formula; symmetry; case; functional; remark; result; expt.
Fe3Ni2; C2/m; -; DFT (PBE); -; "unit cell dimension a 11.70 Å; unit cell dimension b 4.024 Å; lattice parameter c 2.467 Å; density ρ 8.239 g/cm^3; avg. NN distance r_NN 2.437 Å; β angle of the conventional unit cell 98.61 °"; -
NbMo; Cmm2, #35; W substitutional on Nb (site 3 of 3), 16.7% W; DFT (PBEsol); -; mean density of states in a window of roughly ±0.4 eV centred on E_F 0.637 states/eV per atom; -
α-MoO3; Pnma; sheet, 2 layers; DFT (PBE); -; ionization energy 8.09 eV; MoO3 (Pnma): ionisation energy 9.5 eV
CuIn₂PS₂(1 0 0) slab; I4̄m2, #119; 8.0 Å film; DFT (PBE); -; ionization energy 4.79 eV; -
CuPt-ordered In₂AsSb; R3m, #160; neutral As-on-In antisite defect (next to 1 As and 3 Sb), 28-atom cell; DFT (PBE); doubtful; "total magnetic moment per cell 0.385 μ_B; maximum spin magnetic moment on a single atom 0.076 μ_B"; -
Sb₄SeTe₅(0 1 0) slab; C2/m, #12; 8.5 Å film; DFT (PBE); -; ionization energy 4.53 eV; -
BaCaSn2O6; Fm-3m; -; r2SCAN meta-GGA; -; average electron effective mass 0.22 m_0; -
Ga8PN7; Fm-3m; -; DFT-LDA; doubtful: it includes the strain energy of another functional's geometry; mixing energy relative to GaN and GaP in the Fm3̄m structure 193.2 meV per atom; -
NaSrAs; P6̄2m, #189; neutral As vacancy (next to 6 Na and 3 Sr), 27-atom cell; HSE06+D3(BJ); -; "computed largest energy gap near the Fermi level 1.077 eV; computed HOMO-LUMO gap 0.000 eV; maximum spin magnetic moment on a single atom 0.030 μ_B"; -
CsCl-type MgSc; -; Pb substitutional on Mg, 1 in 16; r2SCAN meta-GGA; -; "unit cell dimension a 3.594 Å; average nearest-neighbor distance at the 8-coordinate dopant site 3.138 Å; relative change in volume per atom -0.336 %"; -
Ge₂SiN₄; I4̄2d, #122; neutral interstitial Li atom, 28-atom cell, from the pure elements; WC; doubtful: it includes the strain energy of another functional's geometry; energy of formation 2.67 eV; -
Hf₂ZrTiO₈; P4̄2m, #111; -; B3LYP; -; computed band gap 5.28 eV; -
w-AlN; -; S substitutional on N, 1 in 24; MACE-MPA-0+D3(BJ) (machine-learned potential); -; substitution energy 2.38 eV; -
SnSi₅C₄Ge₂; P3m1, #156; -; PET-OMAD-S (machine-learned potential); -; elastic stiffness coefficient c44 59.74 GPa; -
NbSe₂; -; As substitutional on Se in a sheet, 12.5% As; DFT (PBE); doubtful; WF 5.43 eV; -
NaY₂ScS₄(0 1 0) slab; C2/m, #12; 9.7 Å film; PET-OMat-S (machine-learned potential); -; surface energy 0.88 J m⁻²; -
SiGe; Cm; neutral Ge vacancy (site 5 of 6), 36-atom cell, Si-rich; optB86b-vdW; doubtful: it includes the strain energy of another functional's geometry; energy of formation 3.16 eV; -
MoW3S12; P4; -; TPSS; doubtful: it includes the strain energy of another functional's geometry; mixing energy relative to WS₃ and MoS₃ in the P4/ncc structure -0.057 meV per atom; -
Al₃AsSb₂; P4̄m2, #115; neutral Sb vacancy (site 3 of 3), 24-atom cell, from the pure elements; DFT (PBE); doubtful; energy of formation 3.26 eV; -
TaNbRu₂; P4/mmm, #123; -; DFT (PBE); -; "mean density of states in a window of roughly ±0.2 eV centred on E_F 0.895 states/eV per atom; average Fermi velocity 3.712 10⁵ m/s"; -
Hg2SSe; P3m1; (11-20) surface, 4.3 Å film; PBE+D4; -; ionization energy 5.65 eV; -
Si₃GeSn₂; P3m1, #156; -; DFT (PBEsol); -; mean density of states in a window of roughly ±0.4 eV centred on E_F 0.058 states/eV per atom; -
NbSiAs; P4/nmm, #129; -; DFT (PBE); doubtful: it includes the strain energy of another functional's geometry; enthalpy of formation -0.59 eV/atom; -
La₂Sb; I4/mmm, #139; -; SevenNet-0 (machine-learned potential); -; atomic volume 32.9 Å³ per atom; volume 32.32 Å³/atom (diffraction)
MgNiF₄(1 0 0) slab; Cmmm, #65; 6.6 Å film; DFT (PBEsol); -; maximum spin magnetic moment on a single atom 1.720 μ_B; -
GeSi₂; C2/m, #12; neutral Si vacancy (next to 2 Ge and 2 Si), 36-atom cell, Ge-rich; MACE-MPA-0 (machine-learned potential); -; energy of formation 2.32 eV; -
W2Mo2STe7; Pm; sheet, 1 layer; PBE+D3(BJ); -; cleaving energy 0.59 J m⁻²; -
Zn₆P₃I₂Br; P31m, #157; -; HSE06@PBE; -; computed band gap 1.45 eV; -
B1 CsF(1 1 0) slab; -; 6.3 Å film; DFT (PBE); doubtful: it includes the strain energy of another functional's geometry; surface energy 0.25 J m⁻²; -
9R Li; R-3m; neutral Li vacancy (site 2 of 2), 48-atom cell; WC; -; mean density of states in a window of roughly ±0.4 eV centred on E_F 0.470 states/eV per atom; -
InGaAl₂O₆; Cm, #8; -; DFT-LDA; -; average electron effective mass 0.30 m_0; -
MoRu3; P63/mmc; neutral Mo vacancy, 24-atom cell, Mo-rich; DFT-LDA; -; energy of formation 3.69 eV; -